Computed values

Ti3O4F2 (P4/mmm) was studied in PBEsol, where its volume equals 10.4 Å3/atom.
Within PBEsol, ThAu2Ga2 (I4/mmm) is found to have a volume of 20.0 Å3/atom.
Within r2SCAN, Th2CoAl3 (R-3m) is found to have a volume of 20.1 Å3/atom.
Li2AuAlP2 (Ibam) was studied in r²SCAN+rVV10, where its volume equals 16.6 Å3/atom.
SnSO4 (P21/m) was studied in r2SCAN, where its volume equals 15.2 Å3/atom. When SnSO4 (Pnma) is measured, the volume is 13.87 Å³/atom (diffraction).
Within r²SCAN+rVV10, Tl2FeGaS4 (C2) is found to have a volume of 23.7 Å3/atom.
Within r2SCAN, cubic perovskite rubidium magnesium hydride is found to have a volume of 13.8 Å3/atom.
Within r2SCAN, Ba2FeIO6 (Cm) is found to have a volume of 14.6 Å3/atom.
IrPtBe2 (Fm-3m) was studied in r2SCAN, where its volume equals 11.0 Å3/atom.
CsTlSb2O4 (P-1) was studied in r²SCAN+rVV10, where its volume equals 21.8 Å3/atom.
Within r2SCAN, Nb2FeB2 (P4/mbm) is found to have a volume of 11.4 Å3/atom.
Within r²SCAN+U, Li7NiMo2O10 (P1) is found to have a volume of 8.9 Å3/atom.
Within r²SCAN+D4, ReO3-type uranic oxide is found to have a volume of 17.7 Å3/atom. In experiments on UO3 (Pm-3m), the volume is 17.82 Å³/atom (diffraction).
BaI2 (P4/nmm) was studied in HSE06, where its volume equals 44.8 Å3/atom. In experiments on BaI2 (Pnma), the volume is 42.18 Å³/atom (diffraction).
NHF6 (P3m1) was studied in r²SCAN+rVV10, where its volume equals 12.5 Å3/atom.
CaNiF6 (R-3) was studied in r²SCAN+U, where its volume equals 12.8 Å3/atom.
CeSiO4 (cerium(IV) orthosilicate) (Cmcm) was studied in r²SCAN+rVV10, where its volume equals 12.5 Å3/atom. In experiments on CeSiO4 (I41/amd), the volume is 12.49 Å³/atom (diffraction).
AuSe6Br2 (P-1) was studied in rev-vdW-DF2, where its volume equals 26.5 Å3/atom.
CsSiTe3 (Cc) was studied in r²SCAN+rVV10, where its volume equals 38.1 Å3/atom.
Within r²SCAN+rVV10, Ba4N2BrF (R-3m) is found to have a volume of 25.5 Å3/atom.
Within r2SCAN, RbZnAlP2 (P63mc) is found to have a volume of 22.9 Å3/atom.
Within r²SCAN+rVV10, SnIr2Te4 (Fd-3m) is found to have a volume of 27.8 Å3/atom.
AgTe2 (C2/m) was studied in r2SCAN, where its volume equals 28.0 Å3/atom.
Within r2SCAN, SrPbSiS4 (Pnma) is found to have a volume of 25.9 Å3/atom.
Within r2SCAN, KCaBO3 (C2/m) is found to have a volume of 13.4 Å3/atom.
Nb2O5 (C2) was studied in r2SCAN, where its volume equals 14.5 Å3/atom. Measurements on Nb2O5 (C2/c) find a volume of 11.91 Å³/atom (diffraction).
Within r²SCAN+rVV10, EuTe2 (europium ditelluride) (P4/nmm) is found to have a volume of 30.9 Å3/atom.
CsY3Zn4Te2 (R3m) was studied in r2SCAN, where its volume equals 27.8 Å3/atom.
Within r2SCAN, Ta2NiH (I4/mcm) is found to have a volume of 12.2 Å3/atom.
Within r2SCAN, TaH (tantalum monohydride) (Cccm) is found to have a volume of 10.2 Å3/atom.
Within r2SCAN, ScOs (Pm-3m) is found to have a volume of 16.5 Å3/atom.
Zn2PI (I-42d) was studied in r²SCAN+rVV10, where its volume equals 25.2 Å3/atom.